DFT results

Nb3Se12I (#128) was studied in HISS (remark: doubtful: the cell's symmetry or starting geometry may have kept it from a lower structure), where its calculated band gap E_g equals 0.9 eV. Experiment gives it an optical gap of 0.5 eV (optical conductivity edge).
TiNbRh6In4 (I4/mmm) was studied in HSE12s, where its calculated band gap E_g equals 0.0 eV.
Ga3AgBa (#107) was studied in BEEF-vdW (remark: doubtful: it includes the strain energy of another functional's geometry), where its formation enthalpy equals -0.4 eV atom⁻¹.
A neutral Mo interstitial in Mo2Ge3 (C2/m) (30-atom cell) was studied in GGA-PBEsol, where its electronic density of states near the Fermi level (within about 0.4 eV) equals 0.513 states/eV per atom.
Within vdW-DF-cx, SnAg2 (#139) is found to have an electronic density of states near the Fermi level (within about 0.2 eV) of 0.328 states/eV per atom.
Ni4NbP2 (#136) was studied in GGA-PBEsol, where its average volume per atom equals 11 Å³/atom.
The point defect Mn_Ti in lithium niobate-type magnesium titanate (25% Mn substitution) was studied in HSE, where its lattice constant a equals 5.033 Å, its c-axis lattice parameter equals 13.56 Å, its doped-site bond distance d_avg, averaged over the 3 nearest neighbours equals 1.830 Å and its ΔV_atom/V_atom equals -2.034 %.
A (001)-oriented surface of In4Ag5 (#2) (thickness t = 8.8 Å) was studied in r²SCAN+D3(BJ), where its electronic density of states near the Fermi level (within about 0.2 eV) equals 0.398 states/eV per atom.
Within HSEsol+SOC, Sc6S5 (#12) is found to have a calculated band gap E_g of 0.0 eV.
Within GGA-PBEsol, the (100) surface of TaCo2Ni (I-4m2) (3.6 Å film) is found to have an electronic density of states near the Fermi level (within about 0.2 eV) of 1.212 states/eV per atom, an electron spin polarization in an energy window around E_F of 0.12 % and a highest spin magnetic moment among all atomic sites of 0.785 Bohr magnetons.
Within HSE12s, a thin film exposing the (010) face of VCa2O4 (with a thickness of about 14 Å, orientation given in the ordered crystal's own axes) is found to have a highest spin magnetic moment among all atomic sites of 0.869 Bohr magnetons.
Within GGA-PBEsol, Te substituting for S (site 5 of 5) in MgZn7S5Se3 (P3m1) (1 in 15) is found to have a calculated widest DOS gap near the Fermi level E_F of 1.552 eV and a calculated HOMO-LUMO gap of 1.552 eV.